In experiments on Si0.75Ge0.25 (diamond-type random alloy, Fd-3m), the highest zone-centre phonon is 502 cm⁻¹ (film, 300 K, Raman scattering). When GeSi3 (No. 115) (+3% equibiaxial strain in (100)) is calculated with Tersoff (force field) (remark: without LO-TO splitting), the highest Γ-point phonon frequency is 499 1/cm.

When SrZnO2 (Pnma) is calculated with GGA-PBEsol (remark: doubtful: this method may have relaxed the cell to another structure than the given one), the electron effective mass m* is 0.30 m_0.

When TiSnS4 (I-4) (-1.5% uniaxial strain along [001]) is calculated with GGA-PBEsol, the strain energy Es is 0.361 meV/atom and the uniaxial tensile stress (negative in compression) is -0.259 GPa.

When A15 V3Ge (Pm-3n) is calculated with GGA-PBEsol, the density of states within about 0.2 eV of the Fermi energy is 1.474 states/eV per atom.

We ran PET-OMAD-S (machine-learned potential) on Al2Cu5Pt (No. 166) (pressure: 4 GPa) and found that its cell volume per atom is 12.2 Å^3/atom.

We ran GGA-PBEsol on AlGaIn2O6 (No. 146) (+2% equibiaxial strain in (0001)) (remark: doubtful) and found that its hole conductivity effective mass (directional harmonic mean) is 2.577 m_0.

When AuAgSn8 (C222) (-1.5% biaxial strain in the (001) plane) is calculated with GGA-PBEsol (remark: doubtful), the density of states within about 0.2 eV of the Fermi energy is 0.432 states/eV per atom and the strain energy Es is 3.280 meV/atom.

We ran CHGNet 0.3.0 (machine-learned potential) on ZnCdMgO3 (No. 156) (under uniaxial strain of +1.5% in the [1-100] direction, other dimensions fixed) (remark: without LO-TO splitting) and found that its highest Γ-point phonon frequency is 522 1/cm.

When PbSi4C3Ge2 (No. 156) is calculated with GFN1-xTB (tight binding), the wavenumber of the lowest-lying optical phonon at the Brillouin zone centre (negative if imaginary) is 29.60 1/cm.

We ran BLYP on Zn2HgCd3Te6 (No. 156) and found that its electron effective mass m* is 0.04 m_0.

We ran GFN1-xTB (tight binding) on 2H-WSe2 (No. 194) (+1% equibiaxial strain in (0001)) and found that its strain energy Es is 2.342 meV/atom and its mean in-plane stress σ∥ (positive = tensile) is 1.950 GPa.

As measured, unstrained FeCo (Pm-3m) has a volume of 11.66 Å³/atom (diffraction). When B2 FeCo ([001] axis strained uniaxially by +1.6%) is calculated with GGA-PBE, the cell volume per atom is 11.6 Å^3/atom.

When Ga7AlSb8 (P-4m2) is calculated with HSE06@PBE, the computed energy band gap is 0.84 eV.

When PtSb (P63/mmc) (started as wurtzite) is calculated with DFT-LDA (remark: doubtful), the density of states within about 0.2 eV of the Fermi energy is 0.628 states/eV per atom and the mean carrier speed at the Fermi energy is 6.936 10⁵ m/s.

In the lab, NiRb2F6 (Fm-3m) shows a = 8.462 Å (diffraction). When NiRb2F6 (No. 225) is calculated with GGA-PBEsol, the volumetric mass density is 3.854 g cm⁻³, the mean NN distance is 2.056 Å, the cell length a is 8.397 Å and the ⟨d⟩ from the Rb site to its 12 NNs is 2.985 Å.

When NbHfN2 (No. 12) ([100] axis strained uniaxially by -1.2%) is calculated with GGA-PBE, the maximum distance from Hf to its first-shell neighbors is 2.287 Å and the mean transverse strain ε_trans is 0.329 %.